Calculated properties

Formula; Space group; System; measured; Method; Result
Ti3Al; P63/mmc; -1.5% biaxial strain in the (0001) plane; unstrained Ti3Al (P63/mmc): volume = 16.72 Å³/atom (300 K, diffraction); EAM (force field); volume 17 Å³ per atom
MnCoB2; Pmn2_1; +1.6% uniaxial deformation along [100]; -; PBE; "density of states within about 0.2 eV of the Fermi level 0.498 states/eV per atom; spin polarisation near the Fermi level -49.91 %; largest spin moment on one atom 1.769 μB; energy relative to the unstrained cell 2.166 meV/atom; uniaxial stress, positive in tension 5.487 GPa"
TiSiO4; F-43m; -; -; PBEsol; mean electron effective mass 3.62 electron masses
Mg6CdZnO8; P2/m; under biaxial strain of +0.5% in the (010) plane; -; r2SCAN; calculated smallest direct gap 3.423 eV
Ir2PtNiSi4; Pm; under biaxial strain of -3% in the (100) plane; -; AM05; volume 13 Å³ per atom
Co8GeSi7; R3; -; -; SevenNet-l3i5 (machine-learned potential); volume 11 Å³ per atom
AuGaPAs; Pmm2; -; -; LDA; "density of states within about 0.2 eV of the Fermi level 0.353 states/eV per atom; mean Fermi velocity 6.887 10⁵ m/s"
BiVTe4; P-6m2; -; -; PBE+D3(BJ); "lattice constant a 3.611 Å; lattice constant c 14.26 Å; density 7.942 g/cm³; mean distance to the nearest neighbour 2.924 Å"